Computed values

Formula  Symmetry  System  Functional  Remark  Result  lab value
one-dimensional long-period superstructure Cu3Pd  P4/mmm  -  DFT (PBEsol)  doubtful: it includes the strain energy of another functional's geometry  heat of formation -0.08 eV per atom  -
tetragonal AgSi2Zr  P4/nmm  -  DFT (PBEsol)  -  cell parameter a 3.773 angstrom; lattice constant c 9.298 angstrom; ρ 6.406 g/cm^3; average nearest-neighbor distance ⟨dNN⟩ 2.688 angstrom  -
AgSbPCl  Amm2  -  PBE+D3(BJ)  -  DOS within ~0.2 eV of EF 0.194 states/eV per atom  -
cubic ordered Cd0.5Zn0.5In2O4  F-43m  -  RPBE  -  theoretical Eg^dir 1.034 eV  -
rutile manganese(II) fluoride  P42/mnm  +3.6% biaxial strain in the (001) plane  PW91  not the ground state; without LO-TO splitting  highest optical phonon frequency at Γ 451 cm^-1  unstrained MnF2 (P42/mnm): highest zone-centre phonon 476 cm⁻¹ (polarized Raman scattering at room temperature)
orthorhombic CoNiPt  Imm2  +1% biaxial strain in the (001) plane  MACE-MPA-0 (machine-learned potential)  -  mean atomic volume 12.9 Å³/atom  -
trigonal ordered Mg0.5Zn0.5O  P3m1  -3% uniaxial strain along [0001]  vdW-DF-C09  -  theoretical Eg^dir 1.873 eV  Mg0.5Zn0.5O (alloy, P63mc): band gap 4.5 eV (film)
trigonal ordered In0.5Ga0.5P  P3m1  -  GFN1-xTB (tight binding)  -  lowest zone-center optical phonon frequency (negative if imaginary) 40.63 cm^-1  -